DFT results

orthorhombic scandium gallium aluminum phosphide (Sc$_3$Ga$_2$Al$_3$P$_8$) (space group No. 35) by TPSS => mean electron effective mass 0.36 electron masses
triclinic C$_8$H$_{12}$S$_4$ (space group No. 2), at a pressure of 1.5 GPa by B1WC => theoretical band gap 2.6 eV
monoclinic hafnium cobalt silicide (Hf$_2$CoSi$_2$) (space group No. 12) by SevenNet-0 (machine-learned potential) (remark: without LO-TO splitting) => highest zone-center phonon frequency 399 cm⁻¹
4H-ZnS, biaxially strained by +0.5% in the (11$\bar{2}$0) plane by HSE06 => lattice constant a 3.847 Å, lattice constant c 12.61 Å, density 4.022 g/cm³, mean distance to the nearest neighbour 2.352 Å, shortest distance from S to its first shell of neighbours 2.352 Å, longest distance from S to its first shell of neighbours 2.362 Å [lab value: unstrained ZnS (4H, P63mc): a = 3.81, c = 12.45 Å; unstrained ZnS (phase not stated): density 4.079 g/cm³ (300 K)]
Zr2PtSiGe (space group I4/m) by r²SCAN => volume 17 Å³ per atom
CH3N3O2Se (space group P-1), +0.8% biaxial strain in the (010) plane by HSE06+D3 => lattice constant a 5.856 Å, lattice constant b 6.037 Å, lattice constant c 7.905 Å, density 2.290 g/cm³, mean distance to the nearest neighbour 1.267 Å, shortest distance from C to its first shell of neighbours 1.087 Å
triclinic lead mercury telluride (Pb$_3$HgTe$_4$) (space group No. 1), P1 site ordering, fraction of unlike pairs = 46% by PBEsol => volume 33 Å³ per atom
tetragonal intermetallic CrPd$_2$Ag (space group No. 123) by r²SCAN => theoretical band gap 0.0 eV
triclinic C$_4$H$_6$N$_4$O$_3$S$_2$ (space group No. 2), at a pressure of 2 GPa by rVV10 (remark: doubtful: the cell isn't fully relaxed) => mean electron effective mass 2.47 electron masses
fluorite CaF$_2$, +0.5% [111] uniaxial strain by DD-r2SCANH => theoretical band gap 12.7 eV [lab value: unstrained CaF2 (fluorite, Fm-3m): band gap 12.0 eV]
tetragonal intermetallic La$_2$Ir$_3$CuAl$_4$ (space group No. 115) by HSE06 => volume 19 Å³ per atom
monoclinic W$_3$SSe$_5$ (space group No. 8) by GFN1-xTB (tight binding) (remark: doubtful: it relaxed to a cell whose proportions differ from the given one's by over 8%) => hole mass (harmonic mean over directions) 0.696 m_e
monoclinic hafnium vanadium molybdenum carbide (Hf$_3$VMoC$_5$) (space group No. 8) by r²SCAN => density of states within about 0.2 eV of the Fermi level 0.301 states/eV per atom
MgCuP (space group P4/nmm) by HSE12 => theoretical smallest direct gap 1.464 eV, hole mass (harmonic mean over directions) 0.205 m_e, shear modulus (Hill average) 50.89 GPa, Young's modulus (Hill average) 129.9 GPa, elastic constant C11 187.3 GPa, elastic constant C12 24.45 GPa
trigonal In$_5$AlP$_5$Sb (space group No. 156) by PET-OMat-S (machine-learned potential) => shear modulus (Hill average) 27.54 GPa, Young's modulus (Hill average) 70.82 GPa, elastic constant C11 93.51 GPa, elastic constant C12 35.83 GPa, elastic constant C13 31.85 GPa, elastic constant C33 110.8 GPa
YNiCu (space group Pmma), -1% biaxial strain in the (100) plane by SCAN+rVV10 => density of states within about 0.2 eV of the Fermi level 0.641 states/eV per atom
trigonal HfV$_2$SSe$_5$ (space group No. 156), keeping the HfZr$_2$SSe$_5$ lattice by rev-vdW-DF2 => net magnetic moment 0.2 μB per atom
AlScAg2S2Te2 (space group C2) by PET-MAD-S 1.6 (machine-learned potential) => volume 27 Å³ per atom
orthorhombic Ga$_4$GeSb$_2$Te (space group No. 42), atomic ordering with I$\bar{4}$2m symmetry by r²SCAN => volume 28 Å³ per atom
CuPt-ordered InAs$_{0.5}$Sb$_{0.5}$ by rMS-RPBEl => theoretical band gap 0.0 eV [lab value: InAs0.5Sb0.5 (alloy, zinc blende, F-43m): band gap 0.11 eV (film, 5 K, magneto-infrared transmission)]
orthorhombic intermetallic MoRu$_4$Al$_3$ (space group No. 69) by PBEsol (remark: doubtful: it relaxed to a cell whose proportions differ from the given one's by over 8%) => theoretical band gap 0.0 eV
trigonal Ti$_4$S$_5$Se$_2$Te (space group No. 156) by rev-vdW-DF2 => volume 21 Å³ per atom
orthorhombic sodium cadmium bromide (Na$_2$CdBr$_4$) (space group No. 65), -0.75% [001] uniaxial strain by HSE06 => volume 30 Å³ per atom
trigonal Cd$_2$Mg$_6$S$_5$Te$_3$ (space group No. 156) by HSE06 => volume 27 Å³ per atom
α-BeO by HSE06 => theoretical band gap 9.6 eV [lab value: band gap 10.6 eV (wurtzite)]
cubic cesium indium bismuth bromide (Cs$_2$InBiBr$_6$) (space group No. 225), biaxially strained by +1% in the (001) plane by WC => theoretical band gap 0.9 eV
orthorhombic intermetallic Pt$_3$Al (space group No. 59) by PBEsol => formation energy -0.6 eV per atom [lab value: Pt3Al (P4/mbm): formation enthalpy -280 kJ/mol (quoted from the de Boer 1988 and Pretorius 1991 compilations)]
Ta3B2 (space group P4/mbm), +1.5% uniaxial strain along [100] by r²SCAN => density of states within about 0.2 eV of the Fermi level 0.246 states/eV per atom, energy relative to the unstrained cell 4.236 meV/atom, uniaxial stress, positive in tension 7.182 GPa
monoclinic Rb$_2$Si$_2$Se$_5$ (space group No. 15) by GW (G₀W₀@PBEsol) => theoretical band gap 3.8 eV
tetragonal intermetallic SrMgAg$_5$ (space group No. 119), +1% equibiaxial strain in (001), other strain components zero by AM05 => theoretical band gap 0.0 eV
Nb$_6$Ni$_7$ mu phase by HSE03 => volume 14 Å³ per atom
tetragonal intermetallic W$_2$CoPtNi$_2$ (space group No. 99) by LDA => theoretical band gap 0.0 eV